Calculated properties

BaSb2O(BO3)2 in P21/m (no spin) was studied in r2SCAN, where its density equals 4.10 g/cm³ and its cohesive energy equals 5.52 eV/atom. Within r²SCAN+rVV10, ordered Mg0.25Cd0.25Zn0.5S in I-42m is found to have a lattice thermal conductivity in its best direction at 300 K by the Boltzmann equation in r2SCAN of 11.32 W/(m K). Within r²SCAN+rVV10, Dy5Ni2In4 in Pbam is found to have a volume of 23 Å³ per atom. Within HSE06, SnAsN3 in P21 is found to have a volume of 15 Å³ per atom. Within r²SCAN+rVV10, orthorhombic perovskite ZnGeO3 is found to have a density of 6.72 g/cm³, an energy above competing phases of 88 meV/atom and a cohesive energy of 4.61 eV/atom. Within HSE06, K3Ta3O6(BO3)2 in P-62m is found to have a computed band gap of 4.2 eV. As measured, it has a band gap of 4.2 eV (powder). HgSnS3 in P21/m was studied in r²SCAN+rVV10, where its free path beyond which half of the heat is carried at 300 K by the Boltzmann equation in r2SCAN equals 10.0 nm, its mean lattice thermal conductivity with one isotope of each element at 300 K by the Boltzmann equation in r2SCAN equals 1.55 W/(m K), its share of the heat-carrying phonons' scattering that is by four-phonon collisions at 300 K by the Boltzmann equation in r2SCAN equals 18.3 % and its lattice thermal conductivity in its best direction at 300 K by the Boltzmann equation in r2SCAN equals 2.80 W/(m K). ZnNiGeO4 in P4122 was studied in r²SCAN+U (remark: without scattering by spins), where its lattice thermal conductivity along a at 300 K by the Boltzmann equation in r2SCAN+U equals 20.62 W/(m K), its lattice thermal conductivity along b at 300 K by the Boltzmann equation in r2SCAN+U equals 20.62 W/(m K), its lattice thermal conductivity along c at 300 K by the Boltzmann equation in r2SCAN+U equals 22.05 W/(m K), its lattice thermal conductivity in its best direction at 300 K by the Boltzmann equation in r2SCAN+U equals 22.05 W/(m K) and its mean lattice thermal conductivity with one isotope of each element at 300 K by the Boltzmann equation in r2SCAN+U equals 21.61 W/(m K). InAlSb2 in P-4m2 was studied in r²SCAN+rVV10 with independent particles and HSE06's gap, at long wavelengths, where its long-wave birefringence by independent particles equals 0.005 and its long-wave refractive index by independent particles equals 3.39. Within r²SCAN, from the Fermi surface, Ba8Ta7O24 in P3m1 is found to have a mean plasma frequency of 1.12 eV. Na2SO3 in P-3 was studied in r2SCAN, where its volume equals 13 Å³ per atom. In the lab, Na2SO3 (P-3) shows a volume of 13.10 Å³/atom (diffraction). Within r²SCAN+rVV10, La3GaSe6 in Cmc21 is found to have a magnetic moment of 0.0 μB per atom. Within r²SCAN+rVV10, Sb2OSeS in C2/m is found to have a shear modulus of 20 GPa and a Young's modulus of 50 GPa. CoNiSi in Pnma was studied in r2SCAN (remark: the magnetic order is undecided), where its magnetic moment equals 0.0 μB per atom. The (110) surface of Ag2GaAlS4 in I-4 was studied in r²SCAN+rVV10, where its surface energy equals 0.7 J/m². Within a calculation of effective masses (r²SCAN on HSE06's structure, without spin-orbit coupling), BaSe3 in P-421m is found to have a distance from the electrons' edge to the other spin's of 0.00 eV, an electrons' distance to the next band at their edge of 0.33 eV, a holes' least distance to the next band, among the states near their edge of 0.00 eV, a hole mass in the lightest direction of 1.96 mₑ, a hole mass in the heaviest direction of 2.41 mₑ and a distance from the holes' edge to the other spin's of 0.00 eV. Within rev-vdW-DF2, Ba2CuGa in R3m is found to have a volume of 37 Å³ per atom. Ag2BeSiTe4 in I-42m was studied in perturbation theory (r²SCAN), where its electronic permittivity, as AMSET was given it equals 9.5. Within Boltzmann equation in the hybrid HSE06, tetragonal BaWO4 is found to have a share of the lattice thermal conductivity that is tunnelling between modes at 300 K by the Boltzmann equation in HSE06 of 9.94 %, a ratio of the best direction's lattice thermal conductivity to the worst's at 300 K by the Boltzmann equation in HSE06 of 1.14, a lattice thermal conductivity in its worst direction at 300 K by the Boltzmann equation in HSE06 of 1.94 W/(m K), a mean width of the phonons, as a share of their frequency, in HSE06 at 300 K of 2.7 % and a mean lattice thermal conductivity at 300 K by the Boltzmann equation in HSE06 of 2.12 W/(m K). Measurements on BaWO4 (I41/a) find a thermal conductivity of 3 W/(m K) (tetragonal). SrCuScTe3 in Pnma was studied in r2SCAN, where its volume equals 28 Å³ per atom. Within r²SCAN0, La2Si3O9 in P-1 is found to have an electronic permittivity of 2.64, a lowest optical vibration at Γ of 64 cm⁻¹ and a highest vibration at Γ, with the longitudinal shift of 1148 cm⁻¹. Ba2LaTaO6 in C2/m was studied in HSE06, where its computed least direct gap equals 5.21 eV. CdSbAs in R3m was studied in r²SCAN+rVV10, where its volume equals 25 Å³ per atom. Within isotropic Eliashberg theory in r²SCAN, Nb in Im-3m is found to have a superconducting temperature by isotropic Eliashberg theory of 16.5 K. When it is measured, the superconducting temperature is 9.46 K (bcc). Within LDA, Fe2Co3Ge in P-3m1 (compare: mixture) is found to have a volume in LDA of 10.74 Å³ per atom, a formation energy in LDA of -0.058 eV per atom and a largest moment on an atom in LDA of 2.60 μB. Sb3Te2 in R-3m was studied in r2SCAN, where its ratio of the second-greatest to the greatest of the three principal plasma energies equals 1, its share of sunlight that a flat surface absorbs equals 30 %, its transmittance of daylight through a film 10 nm thick equals 9 %, its plasmonic quality −ε1/ε2 at 633 nm equals 0.39, its reflectance at 633 nm equals 73 % and its contrast of the reflectance between polarisations at 633 nm equals 5 points. Within r²SCAN+rVV10, B2 FeCo in Pm-3m is found to have a formation energy of -0.2 eV per atom. Within r2SCAN, the BaC2(10-1) surface in C2/c is found to have a surface energy of 0.3 J/m². Sc2Ni2In in P4/mbm was studied in r²SCAN+rVV10, where its width of the hyperbolic range of photon energy equals 0.00 eV, its chroma C* equals 3, its lightness L* equals 78, its redness a* equals 2, its yellowness b* equals 2 and its least plasma energy over polarisations equals 2.77 eV. the ScHf4N4(110) surface in I4/m was studied in r2SCAN, where its work function equals 2.8 eV. Within r2SCAN, Nb3Al in P63/mmc is found to have a formation energy of -0.1 eV per atom. In experiments on Nb3Al (Pm-3n), the formation enthalpy is -77 kJ/mol (powder, 298 K, Knudsen effusion vapour pressure). Within r²SCAN+rVV10, LuPdGa in Pnma is found to have a bulk modulus of 117 GPa.